compound  symmetry  system  theory  result  expt.
ScMnSi  Pnma  double counting: fixed, kelvin: 600  r2SCAN+DMFT at 600 K with a fixed double counting  magnetic ions' share of the states at the poorer edge of the gap by DMFT, taken as 0 if there is no gap or a wide band sets it 0.00 %  -
V₆AsP  Pm3̄, No. 200  double counting: fixed, bands: r2scan, kelvin: 600  r2SCAN+DMFT at 600 K with a fixed double counting  magnetic ions' share of the states at the poorer edge of the gap by DMFT, taken as 0 if there is no gap or a wide band sets it 0.00 %  -
InVO4  C2/c  -  r2SCAN  volume 12.3 Å³ per atom  InVO4 (Cmcm): volume 13.53 Å³/atom (diffraction)
LiMnNiSn intermetallic  F4̄3m, No. 216  -  r2SCAN  density 7.00 g/cm³; cohesive energy 3.50 eV/atom; states at Fermi level 0.251 per eV per atom  -